szomolnokite (FeSO4·H2O) (C2/c, no. 15) | PBE0 | bulk modulus 48 GPa; vs experimental value: bulk modulus 45 GPa (high-pressure diffraction)
lanthanum phosphate (P21/c, no. 14) | optB86b-vdW | formation energy -3.19 eV per atom; vs experimental value: formation enthalpy -1994 kJ/mol (powder, 298 K, oxide melt solution calorimetry)
rhombohedral antimony telluride | r2SCAN+rVV10 | second-order elastic constant C33 33.2 GPa | second-order elastic constant C44 20.8 GPa | second-order elastic constant C66 29.0 GPa
ZrSi2 (Cmcm) | B3LYP | atomic volume 17.3 A^3/atom; vs experimental value: volume 16.71 Å³/atom (diffraction)
K2EuGeSe5 (P21/c, no. 14) | BLYP (remark: it relaxed far from the starting structure) | formation energy -1.06 eV per atom
Cr23C6 (Fm-3m, no. 225) | rVV10 | atomic volume 10.3 A^3/atom; vs experimental value: volume 10.41 Å³/atom (diffraction)
NaSb (P21/c, no. 14) | PBE0 | unit cell dimension a 6.803 Å | b 6.329 Å | lattice constant c 12.494 Å | beta 117.63 deg; vs experimental value: a = 6.8, b = 6.34, c = 12.48 Å (experimental cell quoted from Crystal Structures 1, on the paper's own axes)
rock-salt silver fluoride (Fm-3m, no. 225) | MS2 (remark: the same as without the splitting, since it is a metal in MS2) | frequency of the highest optical mode at Γ with LO–TO splitting 187 1/cm; vs experimental value: zone-centre LO phonon 9.6 THz, or 320 cm⁻¹ (NaCl structure)